We ran r2SCAN0 on tetragonal ordered GaP0.8Sb0.2 (I-4m2, no. 119) and found that its computed minimum direct energy gap is 2.306 eV.
When hexagonal titanium palladium indium carbide (Ti4PdInC2) (P-6m2, no. 187) is calculated with PET-OMAD-S (machine-learned potential), the elastic constant C44 is 49.35 GPa, the Poisson's ratio (Voigt–Reuss–Hill average) is 0.292, the longitudinal sound velocity vl (polycrystalline) is 6.041 km s⁻¹, the transverse elastic wave velocity in the polycrystal is 3.274 km s⁻¹ and the Debye temperature (elastic) is 454.6 K.
We ran PET-OMat-S (machine-learned potential) on tetragonal barium manganese sulfide (Ba3Mn2S6) (I4/mmm, no. 139) and found that its lowest zone-center optical phonon frequency (negative if imaginary) is 42.79 cm⁻¹.
When ScAs3S6 (R3m) is calculated with TASK, the electron band mass is 0.69 m_e.
When A15 Nb3Sn (Pm-3n) is calculated with r2SCAN+D3(BJ)-ATM, the V/N is 18.5 Å3/atom. In the lab, it shows a volume of 18.42 Å³/atom (diffraction).
When cubic SrCaAuBi intermetallic (F-43m, no. 216) is calculated with GGA-PBEsol, the V/N is 28.3 Å3/atom.
We ran r2SCAN+D3(BJ) on rhombohedral titanium tungsten oxide (Ti6WO12) (R-3, no. 148) and found that its maximum local spin moment is 1.150 μ_B.
We ran HSE06+D3 on tetragonal xenon difluoride (XeF2) (I4/mmm, no. 139) and found that its computed band gap is 4.78 eV.
When monoclinic Br2 I1 Na1 (C2/m, no. 12) is calculated with AFQMC, the energy of cohesion is 2.216 eV/atom.
When MoPt2-type VPt2 (Immm) (-1.5% biaxial strain in the (010) plane) is calculated with MEAM (force field) (remark: without LO-TO splitting), the highest phonon wavenumber at q = 0 (without LO–TO splitting) is 268 cm⁻¹.
When hexagonal titanium gallium boride (TiGaB) (P-6m2, no. 187) is calculated with PET-OMat-S (machine-learned potential), the V/N is 12.4 Å3/atom.
We ran GGA-PBEsol on tetragonal lanthanum orthoantimonate (LaSbO4) (I41/a, no. 88) and found that its elastic constant C13 is 76.05 GPa, its elastic constant C33 is 166.9 GPa, its elastic constant C44 is 33.51 GPa, its Poisson's ratio (Voigt–Reuss–Hill average) is 0.390, its longitudinal sound velocity vl (polycrystalline) is 5.000 km s⁻¹ and its transverse elastic wave velocity in the polycrystal is 2.123 km s⁻¹.
When triclinic Br2 Cs1 I4 In2 Y1 (P1, no. 1) (+2% uniaxial strain along [001], other dimensions held) is calculated with r²SCAN (remark: without LO-TO splitting), the highest phonon wavenumber at q = 0 (without LO–TO splitting) is 175 cm⁻¹.
We ran optB88-vdW on monoclinic La2Ir2Ni intermetallic (C2/m, no. 12) and found that its density of electronic states g(E) within roughly 0.4 eV on either side of the Fermi level is 0.666 states/eV per atom.
When monoclinic Ag2 Na4 O3 Rb2 S1 (Pm, no. 6) is calculated with GGA-PBEsol, the electron band mass is 0.67 m_e.
We ran BEEF-vdW on monoclinic copper cadmium indium selenide (CuCd2InSe4) (Cm, no. 8) (+2% biaxial strain in the (010) plane) and found that its lowest zone-center optical phonon frequency (negative if imaginary) is 37.45 cm⁻¹.